First-principles data

crystal; symmetry; case; theory; remark; calculated maximum bandgap in the neighbourhood of the Fermi energy [eV]; calculated occupied-unoccupied gap [eV]; observed
NiPS3; C2/m, monoclinic; -; mBJ; -; 2.209; 2.209; band gap = 1.8 eV (monoclinic layered, single crystal, spectroscopic ellipsometry)
B4 MgO; -; neutral interstitial Cu, 36-atom cell; GGA-PBE; -; 1.862; 0.000; undoped MgO (Fm-3m): band gap = 7.8 eV
B3 TiC; -; substitutional N impurity at the C site, 1 in 16; r²SCAN; -; 0.570; 0.000; -
ordered In0.5Ga0.5N; P-4m2, tetragonal; -; HSE06@PBE; -; 1.351; 1.351; In0.5Ga0.5N (alloy, wurtzite, P63mc): band gap = 1.75 eV (film, 295 K, optical absorption)
Zr2SiGeO8; C2; -; GGA-PBEsol; doubtful: it relaxed to a cell whose proportions differ from the given one's by over 8%; 4.080; 4.080; -
WSSe; Pm, monoclinic; -; r2SCAN+D3(BJ); -; 1.006; 1.006; WSSe (P3m1): optical gap = 1.84 eV (film, 1 layer, photoluminescence band centre)
ordered Mg0.6Zn0.4O; R-3m, rhombohedral; substitutional P impurity at the O site (site 3 of 3), 1 in 20; GGA-PBEsol; -; 1.122; 0.000; -
rutile SnO2; P42/mnm; neutral O interstitial, 24-atom cell; GGA-PBEsol; -; 0.954; 0.954; undoped SnO2 (P42/mnm): band gap = 3.54 eV